At the DFT-PBEsol level, a film, in (010) orientation, of LuNi (thickness ≈ 8 Å) shows a lattice constant a of 5.257 Å, a lattice constant b of 6.811 Å, a mean distance to the nearest neighbour of 2.531 Å and a height between the outermost atoms of 5.894 Å.
At the DFT (r2SCAN) level, LaPdAg2In4 (R-3m, #166) shows a lattice constant a of 4.671 Å and a lattice constant c of 28.59 Å.
According to DFT (r2SCAN), Ge2Si (C2221, #20) has a lattice constant a of 8.275 Å, a lattice constant b of 8.305 Å and a lattice constant c of 6.969 Å.
According to DFT (r2SCAN), the point defect Pt_Fe in rhombohedral BiFeO3 (R3c, #161) (sublattice concentration 1/8) has a lattice constant a of 5.596 Å, a lattice constant c of 13.88 Å, a mean distance from the doped site to its 6 nearest neighbours of 2.057 Å and a change in volume per atom of 0.725 %.
According to DFT (r2SCAN), Ge substituting for Si (site 3 of 3) in Fe4TiSi3 (P4/mmm) (1 in 12) has a lattice constant a of 3.936 Å, a lattice constant c of 5.562 Å, a mean distance from the doped site to its 8 nearest neighbours of 2.402 Å and a change in volume per atom of 0.792 %.
According to hybrid DFT (HSE06), Mg3V2O8 (Cmce, #64) has a lattice constant a of 6.040 Å, a lattice constant b of 11.43 Å and a lattice constant c of 8.287 Å. When it is measured, a = 6.065, b = 11.442, c = 8.316 Å (orthorhombic, powder XRD, on the paper's own axes).
At the DFT-PBEsol level, TaMoCo5Pt (Amm2) shows a lattice constant a of 4.137 Å, a lattice constant b of 5.254 Å and a lattice constant c of 8.866 Å.
At the DFT (r2SCAN) level, the point defect Al_Cd in Cd2Sn2AsSb3 (C2, #5) (sublattice concentration 1/8) shows a lattice constant a of 14.20 Å, a lattice constant b of 6.466 Å, a lattice constant c of 6.447 Å, a mean distance from the doped site to its 4 nearest neighbours of 2.664 Å and a change in volume per atom of -0.426 %.
According to DFT (r2SCAN), the point defect Ba_K in ordered Cs0.5K0.5O (C2/c, #15) (sublattice concentration 1/8) has a lattice constant a of 7.256 Å, a lattice constant b of 7.623 Å, a lattice constant c of 7.027 Å, a mean distance from the doped site to its 4 nearest neighbours of 2.629 Å and a change in volume per atom of 5.003 %.
At the DFT (r2SCAN) level, Tl2HgSnSe4 (I-42m, #121) shows a lattice constant a of 8.148 Å and a lattice constant c of 6.988 Å. When Tl2HgSnSe4 (I-42m) is measured, a = 8.041, c = 6.885 Å (tetragonal).
According to DFT (r2SCAN), Ag substituting for Cu (site 1 of 3) in Ca4Cu3Al (Pmm2) (1 in 12) has a lattice constant a of 4.201 Å, a lattice constant b of 4.370 Å, a lattice constant c of 10.92 Å, a mean distance from the doped site to its 2 nearest neighbours of 2.636 Å and a change in volume per atom of 0.862 %.
According to DFT (r2SCAN), the point defect Ga_Sn (site 2 of 2) in Ca9Sn3O2 (P-3m1, #164) (sublattice concentration 1/6) has a lattice constant a of 6.889 Å, a lattice constant c of 8.445 Å, a mean distance from the doped site to its 12 nearest neighbours of 3.435 Å and a change in volume per atom of -0.501 %.
At the DFT-PBEsol level, NbWSi3C5 (P3m1, #156) shows a lattice constant a of 3.133 Å and a lattice constant c of 13.52 Å.
According to DFT (r2SCAN), C14 Laves phase TaCo2 has a lattice constant a of 4.785 Å and a lattice constant c of 7.765 Å. Experiment gives it a = 4.838, c = 7.835 Å (C14).
At the DFT (r2SCAN) level, the point defect S_P in Y2PTe (R3m, #160) (doped with 25% sulfur) shows a lattice constant a of 4.069 Å, a lattice constant c of 21.62 Å, a mean distance from the doped site to its 6 nearest neighbours of 2.813 Å and a change in volume per atom of -0.957 %.
At the DFT (r2SCAN) level, the point defect Si_C in a sheet of Nb2CSe2 (sublattice concentration 1/9) shows a lattice constant a of 3.377 Å, a height between the outermost atoms of 5.989 Å, a mean distance from the doped site to its 6 nearest neighbours of 2.499 Å and a change in area per atom of 2.552 %.
At the DFT-PBEsol level, KHS (R3m, #160) shows a lattice constant a of 4.918 Å and a lattice constant c of 9.594 Å.
At the DFT (r2SCAN) level, Rh2CoSb (I4/mmm, #139) shows a lattice constant a of 4.025 Å and a lattice constant c of 7.194 Å. Experiment gives it a = 5.71 Å (tetragonally distorted Heusler, axis of the distorted Heusler cell).
At the DFT (r2SCAN) level, Pd6Au2Ag (C2/m, #12) shows a lattice constant a of 8.950 Å, a lattice constant b of 3.933 Å, a lattice constant c of 8.464 Å, a density of 13.39 g/cm³, a mean distance to the nearest neighbour of 2.789 Å and a β of the conventional cell of 108.3 °.
At the DFT (r2SCAN) level, Sr2Cu6As5 (I4/mmm, #139) shows a lattice constant a of 4.213 Å, a lattice constant c of 26.21 Å, a density of 6.647 g/cm³, a mean distance to the nearest neighbour of 2.592 Å and a shortest distance between two atoms of 2.474 Å.
According to DFT (r2SCAN), the point defect K_Sr in SrPtAs (I41md, #109) (sublattice concentration 1/10) has a lattice constant a of 4.332 Å, a lattice constant c of 14.86 Å, a mean distance from the doped site to its 12 nearest neighbours of 3.332 Å and a change in volume per atom of 0.239 %.
At the DFT (r2SCAN) level, the point defect Cl_O (site 2 of 6) in NbTi3O8 (Pmm2, #25) (sublattice concentration 1/16) shows a lattice constant a of 3.894 Å, a lattice constant b of 6.139 Å, a lattice constant c of 8.541 Å, a mean distance from the doped site to its 2 nearest neighbours of 2.441 Å and a change in volume per atom of -2.407 %.
According to DFT (r2SCAN), Mn substituting for Pt in NiAs-type PtSn (P63/mmc) (25% Mn) has a lattice constant a of 4.171 Å, a lattice constant c of 5.417 Å, a mean distance from the doped site to its 8 nearest neighbours of 2.760 Å and a change in volume per atom of 0.600 %.
According to DFT (r2SCAN), As substituting for Te in Cd3HgSe2Te2 (Amm2) (1 in 8) has a lattice constant a of 4.438 Å, a lattice constant b of 8.956 Å, a lattice constant c of 12.71 Å, a mean distance from the doped site to its 4 nearest neighbours of 2.595 Å and a change in volume per atom of -1.523 %.